DFT results

CaNi4Ge6 (001) in I-42m, tetragonal, film thickness 8.7 Å by HSE06 => theoretical energy band gap 0.00 eV
CaZnSbH (11-20) in R-3m, rhombohedral, film thickness 8.6 Å by PBEsol => theoretical energy band gap 1.06 eV
RuIr2Co (110) in P4/mmm, tetragonal, film thickness 3.8 Å by PBEsol+DMFT => theoretical energy band gap 0.00 eV
Cs2SnCl2I2 (100) in I4/mmm, tetragonal, film thickness 13.8 Å by r2SCAN => theoretical energy band gap 2.05 eV [observed: bulk Cs2SnCl2I2 (I4/mmm): optical gap 2.62 eV]
RhPdZnGa (110) in P4mm, tetragonal, film thickness 12.9 Å by TASK => theoretical energy band gap 0.00 eV
YSc2CuAl3Ge2 (110) in Amm2, orthorhombic, film thickness 7.6 Å by r2SCAN => theoretical energy band gap 0.00 eV
zircon-type TbVO4 by HSE06 => theoretical energy band gap 3.16 eV
Hf3PtCu2Zn3 (10-10) in P-62m, hexagonal, film thickness 17.7 Å by r2SCAN => theoretical energy band gap 0.00 eV
Cr2Ru4BeSn in P4/mmm, tetragonal by PBEsol+DMFT => theoretical energy band gap 0.00 eV
TiAl5 (010) in Cmmm, orthorhombic, film thickness 12.5 Å by r2SCAN => theoretical energy band gap 0.00 eV
CaYPt2 (010) in Amm2, orthorhombic, film thickness 9.6 Å by r2SCAN => theoretical energy band gap 0.00 eV
Ca2AlGaO5 in P1, triclinic by mBJ => theoretical energy band gap 5.14 eV
CaAu2In2 (100) in I4/mmm, tetragonal, film thickness 6.5 Å by HISS => theoretical energy band gap 0.00 eV
ordered Sc0.4In0.2Al0.4N (010) in Imm2, orthorhombic, film thickness 4.4 Å by r²SCAN+D3(BJ)-ATM => theoretical energy band gap 2.09 eV
SiSn in P63mc, (11-20) surface, 8.4 Å film, hydrogen-capped by HSE06 => theoretical energy band gap 2.12 eV
LaF3 in P63/mmc by HSE06 => theoretical energy band gap 9.42 eV [observed: LaF3 (P-3c1): band gap 11.2 eV (at an unstated temperature)]